DFT results

formula  space group  system  method  remark  result  experiment
AuRhO2 (10-10)  P63/mmc, hexagonal  film thickness 13.3 Å  HSE06  -  ionization potential (IP) 5.2 eV  -
Sr2Pd3AuSnGe3  Cm, monoclinic  -  PBEsol  -  formation energy from the elements -0.7 eV atom⁻¹  -
MgHgZnS3  P3m1  Bi substituting for Hg (site 2 of 2), 1 in 8  mBEEF  doubtful: the moment doesn't fit the electron count, so bands are partly filled on this k-mesh  cell spin magnetic moment 0.777 μB; maximum atom-resolved spin moment 0.078 μB  -
ScTaS4  P2/m  sheet, 1 layer  HSE06+D3  -  ionization potential (IP) 6.6 eV  -
La3Bi7  -  (010) film, about 13 Å thick, with As for the outermost Bi  r2SCAN  -  WF 3.4 eV  -
Si4C3Sn (11-20)  R3m, rhombohedral  film thickness 5.0 Å  PBEsol  -  calculated VBM–CBM gap 0.0 eV  -
Zr2NiS4  Cm, monoclinic  neutral point defect Ni_S (site 2 of 4), supercell size: 35 atoms  GAM  -  calculated highest occupied to lowest unoccupied eigenvalue gap 0.181 eV  -
Y2CoZn  P4/mmm  (110) surface, 7.2 Å film  PBEsol  -  magnetization M 0.0 μB per atom  -
SrNi2In2 (001)  C2/m, monoclinic  film thickness 9.6 Å  HISS  doubtful  DOS near E_F (about ±0.2 eV) 0.584 states/eV per atom  -
Ba2AuCu  Fm-3m, cubic  -  r2SCAN  -  formation energy from the elements -0.3 eV atom⁻¹  -
BaAl2S2Se2  Cccm  -  HSE06  -  calculated largest energy gap near the Fermi level 4.315 eV; calculated highest occupied to lowest unoccupied eigenvalue gap 4.315 eV  -
Nb4AlC2As  P-6m2, hexagonal  neutral point defect As_Nb (site 2 of 2), 32-atom simulation cell, with respect to the elemental phases  HSE06  doubtful: it includes the strain energy of another functional's geometry  defect formation enthalpy ΔH_f 4.4 eV  -
InPbClI2  Cmcm  sheet, 1 layer  SOGGA  -  electron affinity (EA) 3.4 eV  -
RhPdNiAl (110)  F-43m, cubic  film thickness 4.2 Å  HSE06  doubtful  WF 4.6 eV  -
ordered Nb2MoSi0.5Ge1.5  Amm2, orthorhombic  -  PBEsol  -  v_L (polycrystal) 6.417 km s⁻¹; polycrystalline transverse sound velocity 3.590 km s⁻¹; θ_D from the mean sound velocity 475.0 K  -
HfCu8In3  P1  neutral Cu-on-In antisite (next to 12 Cu and 4 In), 36-atom cell, from the pure elements  HSE06  doubtful: it includes the strain energy of another functional's geometry  defect formation enthalpy ΔH_f 0.0 eV  -
wurtzite-stannite CZGeS  Pmn21, orthorhombic  point defect Ti_Cu, substituted fraction x = 1/8  HSE06  doubtful: the cells may differ in a second way, such as a distortion that only some of them made, so their differences needn't come from the stated change  cell spin magnetic moment 1 μB; maximum atom-resolved spin moment 0.777 μB  -
Nb7Ru6B8  P6/m  Al substituting for B (6-fold site), 1 in 16  PBEsol  -  DOS near E_F (about ±0.4 eV) 0.424 states/eV per atom  -
Ca5P8  C2/m, monoclinic  point defect La_Ca (site 1 of 3), substituted fraction x = 1/10  r2SCAN  -  lattice constant a 6.911 angstrom; b lattice parameter 11.96 angstrom; c 7.472 angstrom; doped-site bond distance d_avg, averaged over the 8 nearest neighbours 3.070 angstrom; ΔV_atom/V_atom 0.604 %  -
ZrAuAl2  P4/mmm, tetragonal  -  r²SCAN+D3(BJ)+SOC  -  DOS near E_F (about ±0.4 eV) 0.369 states/eV per atom  -
Ru6CoCuAl8  P4/mmm, tetragonal  -  LDA  doubtful  DOS near E_F (about ±0.4 eV) 0.608 states/eV per atom  -
Hf5CoZn4  P4/mmm, tetragonal  -  LDA  doubtful: it includes the strain energy of another functional's geometry  formation energy from the elements -0.2 eV atom⁻¹  -
Sr3Ag2Zn2P4  P-3m1  neutral P vacancy (4-fold site), 33-atom cell  optPBE-vdW  -  DOS near E_F (about ±0.4 eV) 0.165 states/eV per atom  -
MnPtF6  R-3, rhombohedral  -  r2SCAN  not the ground state  cell volume per atom 13 Å³ per atom  volume = 13.30 Å³/atom (diffraction)